DFT results

PBE gives rock-salt hafnium nitride a length of lattice vector a of 4.535 angstrom, a density of 13.71 g/cm³, an average distance from each atom to its closest neighbor of 2.267 angstrom and an average distance from N to its 6 nearest neighbors of 2.267 angstrom. Experiment gives it a = 4.54 Å (rock-salt) and a density of 13.94 g/cm³ (cubic, theoretical (X-ray) density). PET-OMat-S (machine-learned potential) gives the Al(Sn) defect in ScSnSe2I [I-4m2] (on 1 of 5 sublattice sites) a substitution energy of 0.08 eV. r2SCAN gives the Sn(Al) defect in a sheet of aluminum monosulfide (AlS) (on 1 of 18 sublattice sites) a theoretical widest band gap in the vicinity of the Fermi level of 2.218 eV and a theoretical electronic gap between occupied and empty levels of 0.000 eV. PET-OMAD-S+D3(BJ) (machine-learned potential) predicts that TiS3 [P21/m] has a mean atomic volume of 16.7 Å3/atom. In experiments on it, the volume is 18.12 Å³/atom (293 K, diffraction). PBEsol predicts that a (11-20)-oriented ZrTaC2 surface [R-3m] (4.8 Å thick) has an average distance from each atom to its closest neighbor of 2.178 angstrom, a z_max − z_min of the slab's atomic positions of 3.180 angstrom and a shortest nearest-neighbor distance of 2.140 angstrom. PBE gives a (11-20)-oriented InGa2SbAs2 surface [P3m1] (8.6 Å thick) an average distance from each atom to its closest neighbor of 2.538 angstrom, a z_max − z_min of the slab's atomic positions of 7.258 angstrom and a shortest nearest-neighbor distance of 2.457 angstrom. LDA predicts that fcc scandium has an incompressibility of 59 GPa. In the lab, Sc (P63/mmc) shows a bulk modulus of 56.9 GPa. r2SCAN predicts that the neutral Va(Hf) defect (next to 2 C and 4 N) in Hf4CN3 [Pm-3m] (supercell of 32 atoms) has a near-Fermi-level density of states (DOS, window half-width ≈ 0.4 eV) of 0.213 states/eV per atom. PBEsol predicts that Hg4TeSe3 [P-43m] has a density of 7.970 g/cm³, an average distance from each atom to its closest neighbor of 2.690 angstrom, a length of lattice vector a of 6.241 angstrom, an average distance from Te to its 4 nearest neighbors of 2.784 angstrom and an average distance from Se to its 4 nearest neighbors of 2.677 angstrom. r2SCAN gives the neutral H(i) defect in MgGaAlO4 [Imma] (28-atom host supercell, chemical potentials taken from the elemental phases) (remark: doubtful: it includes the strain energy of another functional's geometry) a defect formation energy of 3.90 eV. PBEsol gives Ag substituting for Pd (site 2 of 3) in NiPd [P4mm] (16.7% Ag) a near-Fermi-level density of states (DOS, window half-width ≈ 0.4 eV) of 1.382 states/eV per atom, a total spin moment ms of the cell of 5.201 Bohr magnetons and a maximum local spin moment of 0.720 Bohr magnetons. PBEsol predicts that yttrium orthoaluminate (YAlO3) [R-3c] has a low-frequency dielectric constant of 56.5. Experimentally, YAlO3 (Pnma) has a static permittivity of 16 (298 K). r2SCAN+rVV10 gives the (001) surface of PdSi [Pmmn] (20.0 Å film) a near-Fermi-level density of states (DOS, window half-width ≈ 0.2 eV) of 0.191 states/eV per atom. PBE+D3(BJ) gives an atomically thin sheet of WMoS4 [Cm] (layer count 2) an average distance from each atom to its closest neighbor of 2.403 angstrom, an out-of-plane distance between the outermost atoms of 9.186 angstrom and a mean layer spacing of 6.045 angstrom. PBEsol predicts that a (110)-oriented Ba2CaMoO6 surface [Fm-3m] (8.9 Å thick) has a theoretical band gap of 1.88 eV. PBE gives the neutral Si(Ti) defect in titanium monosilicide (TiSi) [Cmmm] (supercell of 32 atoms) a near-Fermi-level density of states (DOS, window half-width ≈ 0.4 eV) of 0.588 states/eV per atom. r2SCAN+D3(BJ) predicts that a (11-20)-oriented Al2CTe surface [R3m] (11.0 Å thick) (remark: doubtful: it includes the strain energy of another functional's geometry) has a γ_surf of 0.55 J/m^2. r2SCAN predicts that the neutral Va(Si) defect in thorium monosilicide (ThSi) [P63/mmc] (supercell of 32 atoms) has an average outward movement of the atoms coordinating the defect site of -0.037 angstrom and a maximum atomic displacement in the host lattice of 0.088 angstrom. PW91 gives a (001)-oriented fcc lead surface (7.4 Å thick) (remark: doubtful: it includes the strain energy of another functional's geometry) a γ_surf of 0.36 J/m^2. In experiments on Pb (fcc, Fm-3m), the mean surface energy is 0.56 J/m². PET-OMat-S (machine-learned potential) gives the Al(Si) defect in Mg2SnSiO6 [R3] (on 1 of 4 sublattice sites) a substitution energy of 0.65 eV. GLLB-SC predicts that a (11-20)-oriented CdZnTe2 surface [P3m1] (8.8 Å thick) has a theoretical band gap of 3.10 eV. PBEsol gives the (010) surface of Si2GeN4 [P21/m] (4.5 Å film) an electron affinity of 5.53 eV. PBE predicts that YZnAsO [P4/nmm] has a length of lattice vector a of 3.965 angstrom, a c lattice constant of 8.938 angstrom, a density of 5.795 g/cm³, an average distance from each atom to its closest neighbor of 2.415 angstrom and a shortest nearest-neighbor distance of 2.258 angstrom. In experiments on it, a = 3.942, c = 8.84 Å (single crystal, single-crystal X-ray diffraction). PBEsol predicts that chalcopyrite CuGaS2 [I-42d] has a mean atomic volume of 18.3 Å3/atom. Measurements on it find a volume of 18.72 Å³/atom (diffraction).